Cd₃STe₃Zn [No. 156] | DFT (PBEsol) | enthalpy of formation: -0.4 eV per atom
CGe₂Si₇ [No. 160] | DFT (PBEsol) | DOS near E_F (about ±0.2 eV): 0.079 states/eV per atom | Hill shear modulus: 56.88 GPa | Young's modulus E in the Hill approximation: 142.3 GPa | second-order elastic constant C11: 162.7 GPa | second-order elastic constant C12: 60.03 GPa | second-order elastic constant C13: 48.60 GPa
BBrCd₂ClKO₃ [No. 146] | hybrid DFT (HSE06) | enthalpy of formation: -1.7 eV per atom
KNbO₂ [No. 160] | DFT (PBEsol) | bulk elastic modulus: 150 GPa
Mg6Ga3Si2Ge [C2], -0.8% biaxial strain in the (001) plane | PET-OMAD-S (machine-learned potential) | lowest ω_opt(Γ) (< 0 if imaginary): 68.06 cm⁻¹
N₃Sr₃Ta [No. 63] | DFT (r2SCAN) | lowest ω_opt(Γ) (< 0 if imaginary): 23.81 cm⁻¹ | average high-frequency dielectric constant: 6.481 | long-wavelength index of refraction (isotropic average): 2.546
NaCl-type strontium sulfide, +1.6% uniaxial strain along [111], other dimensions held | DFT (r2SCAN) | strain energy E_s: 1.755 meV/atom | σ (uniaxial, tension positive): 1.411 GPa
Cl₃Pb [No. 225] | DFT (r2SCAN) | volume: 39 Å³ per atom
Ca2VO3 [Immm] | HISS | effective mass of electrons: 0.91 m0
Al₃In₃NP₅ [No. 156], at 4.5 GPa | DFT (PBEsol) | volume: 20 Å³ per atom
CuV [No. 123] | DFT (r2SCAN) | lowest ω_opt(Γ) (< 0 if imaginary): 197.8 cm⁻¹
ClCs₄I₄Tl [No. 79] | hybrid DFT (HSE06) | volume: 54 Å³ per atom
AsSeCl [P21/m] | TASK | directional harmonic mean hole mass ⟨1/m_h*⟩⁻¹: 1.857 m0
LiNOTi [No. 59] | DFT (PBEsol) | lowest ω_opt(Γ) (< 0 if imaginary): 113.0 cm⁻¹
Sb₂Zn [No. 98], on the lattice of CdSb2 | LAK | theoretical band gap: 0.0 eV
Ta2NiAl3 [R-3m] | EAM (force field) (remark: doubtful: it relaxed to a cell whose proportions differ from the given one's by over 8%) | bulk elastic modulus: 123 GPa
CaLi₂P₂Sr [No. 164] | DFT (r2SCAN) | theoretical band gap: 1.6 eV
Hg2Zn2Se3Te [Cm], -2.4% biaxial strain in the (001) plane | PET-MAD-S 1.6 (machine-learned potential) | strain energy E_s: 6.790 meV/atom | average in-plane stress (tensile positive): -1.651 GPa
In₂MgP₂ [No. 194] | DFT (PBEsol) (remark: without LO-TO splitting) | highest phonon wavenumber at q = 0 (without LO–TO splitting): 285 cm⁻¹
Au₂MgTa [No. 123] | hybrid DFT (HSE06) (remark: doubtful: it includes the strain energy of another functional's geometry) | enthalpy of formation: -0.3 eV per atom
Bi₂O₂Se (bismuth oxyselenide) [No. 139], +1% uniaxial strain along [100] | r²SCAN+D3(BJ) | theoretical band gap: 0.8 eV
V2CGa [P63/mmc] | DFT (r2SCAN) | D_calc: 6.471 g/cm³ | average nearest-neighbour interatomic distance: 2.180 Å | unit cell dimension a: 2.917 Å | length of lattice vector c: 12.79 Å | mean bond length between the Ga site and its 6 nearest neighbours: 2.692 Å; vs expt.: density 6.39 g/cm³ (theoretical density from lattice parameters), a = 2.93, c = 12.84 Å (MAX phase)
Sr₃P₂ (strontium phosphide) [No. 164] | DFT (PBEsol) | lowest ω_opt(Γ) (< 0 if imaginary): 106.4 cm⁻¹
GaInN₂ [No. 160] | hybrid DFT (HSE06) | theoretical band gap: 1.3 eV; vs expt.: In0.5Ga0.5N (alloy, wurtzite, P63mc): band gap 1.75 eV (film, 295 K, optical absorption)